Calculations on TiSnSSe3 (Cm) with optPBE-vdW yield a density of states within about 0.2 eV of the Fermi level of 0.274 states/eV per atom.
Calculations on Rh2Pd3 (R-3m) with PET-OMat-S (machine-learned potential) yield a volume of 14.8 Å³ per atom.
With r2SCAN meta-GGA, we obtain for NiGe4 (P3_121) a volume of 16.6 Å³ per atom.
With HSE06 hybrid DFT, we obtain for Na2MgZrSeS3 (Pm) a calculated band gap of 1.74 eV.
Calculations on Ga3AlBAs5 (R3m) with BEEF-vdW yield a calculated band gap of 0.00 eV.
Calculations on Ge2Sn4Se5Te (P3m1) with AM05 yield a calculated smallest direct gap of 0.404 eV.
When unstrained Tl3AsS3 (R3m) is measured, the volume is 26.41 Å³/atom (diffraction). With vdW-DF-cx, we obtain for Tl3AsS3 (R3m) (+0.8% biaxial strain in the (0001) plane) a volume of 26.2 Å³ per atom.
Calculations on Al6Se5S (P3m1) (at 1.5 GPa) with HSE06+D3 yield a volume of 23.3 Å³ per atom.
Calculations on Ti2SnSe6 (C2/m) with r2SCAN+rVV10 yield a calculated smallest direct gap of 0.374 eV.
In the lab, S (Fddd) shows a volume of 25.76 Å³/atom (298 K, diffraction). With PET-OMAD-S+D3(BJ) (machine-learned potential), we obtain for sulfur (C222_1) a volume of 21.4 Å³ per atom.
Calculations on LuGa3C3 (Cc) with r2SCAN+SOC (remark: doubtful: it includes the strain energy of another functional's geometry) yield a formation energy of 0.19 eV per atom.
With PBEsol+D3(BJ), we obtain for CsHg2InTe4 (I222) (remark: doubtful: it relaxed to a cell whose proportions differ from the given one's by over 8%) a mean electron effective mass of 0.21 electron masses.
As measured, PbSe (phase not stated) has a bulk modulus of 54.1 GPa (298 K, adiabatic). Calculations on lead selenide (I4/mmm) with r2SCAN+rVV10 yield a bulk modulus of 54 GPa.
Calculations on LaZr2Pb (Cmcm) (on the lattice of LaZr2Sn) with r2SCAN+SOC yield a density of states within about 0.2 eV of the Fermi level of 0.880 states/eV per atom.
With SG4, we obtain for KIn3As2Se2 (P-4m2) a formation energy of -0.43 eV per atom.
Experiment gives unstrained Ti3Sb (Pm-3n) a band gap of 0 eV (a metal, no gap). Calculations on Ti3Sb (Pm-3n) (-1.6% biaxial strain in the (001) plane) with revTPSS yield a calculated band gap of 0.00 eV.
Calculations on Rb2AgCl (Cmcm) with DFT (PBEsol) yield a formation energy of -0.90 eV per atom.
With HSE06 hybrid DFT, we obtain for Rh2CoPtAl4 (R-3m) (-1% biaxial strain in the (0001) plane) a calculated band gap of 0.00 eV.
With r2SCAN meta-GGA, we obtain for ZrTi2Pt3Si3 (P3m1) (+1% biaxial strain in the (0001) plane) a calculated smallest direct gap of 1.633 eV.
With DFT (PBEsol), we obtain for Mo7Co6 (R-3m) a formation energy of -0.06 eV per atom.
Calculations on MgNiSn2O6 (R3) (spins alternating (10-10) planes) with HSE06 hybrid DFT yield a net magnetic moment of 0.00 μB per atom.
Calculations on LiLa2NbO6 (P21/c) (+2.4% biaxial strain in the (001) plane, other dimensions held) with r2SCAN meta-GGA yield an energy relative to the unstrained cell of 9.623 meV/atom and a mean in-plane stress, positive in tension of 5.054 GPa.
Experimentally, unstrained SrSnO3 (Pnma) has a band gap of 4.16 eV. Calculations on tetragonal strontium stannate (-2.4% uniaxial strain along [110]) with HSE06 hybrid DFT yield a calculated band gap of 3.71 eV.
Calculations on MgHgZn2Te4 (R3m) with HSE06 hybrid DFT yield a volume of 31.7 Å³ per atom.
Calculations on BaFe2As4O14 (C2/c) (on the lattice of BaFe2P4O14) with HSE06 hybrid DFT yield a net magnetic moment of 0.48 μB per atom.
Calculations on SrCuSeF (P4/nmm) with PBEsol+D3(BJ) yield an onset of strong absorption (10 per μm) of 2.689 eV, a reflectance at 589 nm of 24.75 %, a refractive index at 589 nm of 2.966, an extinction coefficient at 589 nm of 0.190, a refractive index at 193 nm of 3.030 and an extinction coefficient at 193 nm of 1.565.
With DFT (PBEsol), we obtain for Pd2SbTe3 (P-3m1) a density of states within about 0.4 eV of the Fermi level of 0.468 states/eV per atom.
Calculations on δ′-dititanium nitride (+1.5% biaxial strain in the (110) plane) with r2SCAN meta-GGA yield a density of states within about 0.2 eV of the Fermi level of 0.419 states/eV per atom, an energy relative to the unstrained cell of 4.983 meV/atom and a mean in-plane stress, positive in tension of 4.393 GPa.
With DFT (PBEsol), we obtain for V2IrCo (R-3m) (remark: not the ground state) a volume of 12.7 Å³ per atom.
With SevenNet-l3i5 (machine-learned potential), we obtain for HfSi3Se8 (C2/m) a lowest optical phonon at the zone centre (negative if imaginary) of -107.6 cm⁻¹.
Calculations on ruthenium disulfide (P6_3/mmc) with DFT-LDA (remark: doubtful: it includes the strain energy of another functional's geometry) yield an energy relative to the pyrite structure of 548.7 meV/atom.
Calculations on Sc5SnSe4 (I4/m) with r2SCAN meta-GGA yield a lattice constant a of 8.791 Å, a lattice constant c of 5.573 Å, a density of 5.085 g/cm³ and a mean distance to the nearest neighbour of 2.757 Å.